DFT results

formula  symmetry  system  method  calculated bandgap [eV]  experiment
In3PAs2  P3m1  (11-20) surface, 8.6 Å film  DFT (LDA)  0.80  bulk In3PAs2 (alloy, F-43m): band gap 0.7 eV (0 K, transmission edge and photoluminescence)
wurtzite ZnO(10-10) slab  -  t_film = 5.6 Å  PBE+rVV10L  1.27  bulk ZnO (P63mc): band gap 3.3 eV (298 K)
Bi2 Sb2 Se1 Te5  Pm, No. 6  2D sheet, 2 ML  PBE+D3(BJ)  0.46  -
karrooite (MgTi₂O₅)  Cmcm, No. 63  -  rev-vdW-DF2  2.80  band gap 3.6 eV (298 K)
As1 Ga5 P4  R3m, No. 160  -  DFT-PBEsol  1.25  GaP0.8As0.2 (alloy, F-43m): band gap 2.06 eV (polycrystal, indirect, photovoltaic and luminescence)
MnP-type NiSi  Pnma  (001) surface, 14.1 Å film  RPBE  0.00  bulk NiSi (Pnma): band gap 0 eV (metallic, no gap)
B1 N1  -  (110)-oriented slab, film thickness ~9 Å  DFT-r2SCAN  2.90  -
β-InSe  P6₃/mmc, No. 194  2D sheet, number of layers: 1  HSE06@PBE  2.34  InSe (P63/mmc): band gap 1.34 eV (as the energy of the lowest free exciton, at 17 K, by optical absorption, on a single crystal)
Ge(0 0 1) slab  P4₃2₁2, No. 96  H-terminated 8.8 Å slab  DFT-PBE  1.39  -
Ga3 In1 Sb4(11-20) slab  R3m, No. 160  t_film = 11.2 Å  DFT-r2SCAN  0.69  bulk Ga0.75In0.25Sb (alloy, F-43m): band gap 0.5 eV (polycrystal, 300 K, electrical and optical)
Cd1 O4 Zn3  Cm, No. 8  -  PBE0@PBE  2.67  Cd1 O4 Zn3 (alloy, P63mc): band gap 2.46 eV (film, near-band-edge luminescence)
zinc-blende CdTe(1 1 0) slab  F-43m, No. 216  t_film = 9.1 Å  DFT-PBE  1.39  bulk CdTe (F-43m): band gap 1.44 eV